Calculated properties

β-cristobalite-like carbon dioxide by MACE-MPA-0 (machine-learned potential) => shear modulus (Hill average) 120.8 GPa, Young's modulus (Hill average) 277.4 GPa, elastic constant C11 269.1 GPa, elastic constant C12 -23.42 GPa, elastic constant C13 117.8 GPa, elastic constant C33 295.1 GPa [experiment: CO2 (solid, Pa-3): Young's modulus = 13.12 GPa (80 K)]
CaPb2Se3 (I4/mmm) by PBEsol => formation energy -1.03 eV per atom
Pb3SeTe2 (I4/mmm) by PBEsol => volume 31.8 Å³ per atom
Ni2In-type Mn2Sn (#194), without spin polarization by r2SCAN-L (remark: doubtful: it includes the strain energy of another functional's geometry) => energy relative to the ferromagnetic start 886.2 meV per Mn atom
Cu3BrI2 (Imm2) by HSE06 => theoretical smallest direct gap 2.546 eV
Cs4CrSe4 (#121) by optB88-vdW => largest spin moment on one atom 1.939 μB
W3Se3S2Te (#8) by r2SCAN+rVV10 => onset of strong absorption (10 per μm) 1.939 eV, reflectance at 589 nm 39.60 %, refractive index at 589 nm 4.303, extinction coefficient at 589 nm 0.610, refractive index at 193 nm 2.159, extinction coefficient at 193 nm 2.327
Nb2Rh2GaBi (#122) by HSE06 => elastic Debye temperature 330.7 K
C31H19N3 (#9), at p = 3 GPa by HSE06+D3(BJ) => theoretical smallest direct gap 2.894 eV, hole mass (harmonic mean over directions) 2.194 m_e
C12H8AuN5O3 (#5), (001) in-plane biaxial strain of +1.5% by rVV10 (remark: doubtful) => hole mass (harmonic mean over directions) 2.592 m_e
ordered In0.6Al0.4As (#12) by HSE06 => theoretical band gap 0.00 eV
Ni2MnGa (#139), at p = 15 GPa by PBEsol+SOC => theoretical band gap 0.00 eV [experiment: Ni2MnGa (phase not stated) at ambient pressure: band gap = 0 eV (metallic, no gap)]
CsKLaBiTe4 (P2/m) by PET-OMat-S+D3(BJ) (machine-learned potential) => volume 39.6 Å³ per atom
Mn7Sn (#139) by MACE-MPA-0 (machine-learned potential) (remark: not the ground state; without LO-TO splitting) => highest zone-center phonon frequency 203 cm⁻¹
V2Pd3Au3 (#69) by HSE06 => density of states within about 0.2 eV of the Fermi level 0.178 states/eV per atom, spin polarisation near the Fermi level 46.51 %, largest spin moment on one atom 2.500 μB
C8H10N2 (#14), at p = 2 GPa by non-SCC DFTB+LJ (tight binding) (remark: doubtful) => hole mass (harmonic mean over directions) 3.840 m_e
AuAlSnSe4 (I-4) by rVV10 => theoretical smallest direct gap 0.283 eV
Cs2AgSiBr5Cl (I4mm) by PET-OMAD-S (machine-learned potential) => elastic constant C44 11.22 GPa, Poisson's ratio (Hill average) 0.314, longitudinal speed of sound in a polycrystal 3.080 km/s, transverse speed of sound in a polycrystal 1.603 km/s, elastic Debye temperature 172.8 K
MgPb3Se4 (#215) by r2SCAN (remark: doubtful: the cell is unstable against strain in DFT) => elastic constant C11 40.10 GPa, elastic constant C12 35.31 GPa, elastic constant C44 -13.28 GPa
Ba4Se3 (#166) by PET-OMat-S (machine-learned potential) => shear modulus (Hill average) 10.61 GPa, Young's modulus (Hill average) 27.79 GPa, Poisson's ratio (Hill average) 0.309, longitudinal speed of sound in a polycrystal 2.957 km/s, transverse speed of sound in a polycrystal 1.554 km/s, elastic Debye temperature 148.3 K
MgHg2S3 (#9) by PBEsol => hole mass (harmonic mean over directions) 0.249 m_e, shear modulus (Hill average) 16.36 GPa, Young's modulus (Hill average) 44.92 GPa, Poisson's ratio (Hill average) 0.373, longitudinal speed of sound in a polycrystal 3.699 km/s
cyclododecasulfur (elemental sulfur), (010) in-plane biaxial strain of +2.4% by GW (G0W0 from r2SCAN) => theoretical smallest direct gap 3.925 eV
NaAg3HfTe4 (#215) by HSE06 => theoretical smallest direct gap 3.007 eV
ordered Ta0.5Nb0.5P (#156) by r2SCAN => volume 19.7 Å³ per atom
ordered Ga0.25Al0.75P0.5Sb0.5 (#38), uniaxially strained by -3% along [001] by HSE06 => lattice constant a 4.146 Å, lattice constant b 8.292 Å, lattice constant c 11.31 Å, density 3.898 g/cm³, mean distance to the nearest neighbour 2.466 Å, shortest distance from P to its first shell of neighbours 2.418 Å
C4H20Cl6Ir2O6 (#2), uniaxially strained by +3% along [100] by HSE06+D3 => volume 11.3 Å³ per atom
lead monoselenide (PbSe) (#63) by rev-vdW-DF2 => volume 28.7 Å³ per atom [experiment: PbSe (Fm-3m): volume = 28.45 Å³/atom (120 K, diffraction)]
LaLuMn2Al6 (#225) by MACE-MPA-0 (machine-learned potential) => lowest optical phonon at the zone centre (negative if imaginary) 35.24 cm⁻¹
Ba2TiSnO6 (#123) by PET-MAD-S 1.6+D3(BJ) (machine-learned potential) => elastic constant C44 113.9 GPa, Poisson's ratio (Hill average) 0.225, longitudinal speed of sound in a polycrystal 6.855 km/s, transverse speed of sound in a polycrystal 4.082 km/s, elastic Debye temperature 567.5 K
CoIrAgCu (#25) by r2SCAN => Poisson's ratio (Hill average) 0.368, longitudinal speed of sound in a polycrystal 4.425 km/s, transverse speed of sound in a polycrystal 2.024 km/s, elastic Debye temperature 283.2 K
Pt4Ag3Sn (#139), (110) in-plane biaxial strain of +2.4% by r2SCAN => strain normal to the (110) plane -2.287 %
Sr3Lu2O5Te (#123) by HSE06 => bulk modulus 97 GPa